Simulation summary

[PBEsol] KCl₃ (R3̄m): volume = 38 Å³/atom
[HSE06] MnRh₂In (P4/mmm), under biaxial strain of -2% in the (001) plane: volume = 15 Å³/atom
[HSE06] La₂InTe (R3̄m): volume = 35 Å³/atom
[LDA] HCl (Pnma), 3 GPa: volume = 13 Å³/atom; vs lab value: HCl (Cmc21) at ambient pressure: volume 19.77 Å³/atom (diffraction)
[SCAN] Nb₆GaGe (Pm3̄): volume = 17 Å³/atom
[EAM (force field)] Fe₂Pd₉Cu (P4/mmm): volume = 14 Å³/atom
[MACE-MPA-0 (machine-learned potential)] 4H-SiC: volume = 11 Å³/atom; vs lab value: SiC (R3m): volume 10.35 Å³/atom (diffraction)
[PET-OMat-S (machine-learned potential)] Pb₂HgS₂Te (I4̄m2): volume = 36 Å³/atom
[r2SCAN] MnRu₂Al₃ (P4/mmm) (remark: doubtful): volume = 14 Å³/atom
[r2SCAN] InGaB₂As₄ (Cm), 10 GPa: volume = 17 Å³/atom
[AM05] AuZn₃ (Pmm2): volume = 14 Å³/atom; vs lab value: AuZn3 (Pm-3n): volume 15.43 Å³/atom (diffraction)
[PBEsol] Bi₃O₄Br (P4/mmm): volume = 18 Å³/atom; vs lab value: Bi3O4Br (Pnna): volume 19.23 Å³/atom (diffraction)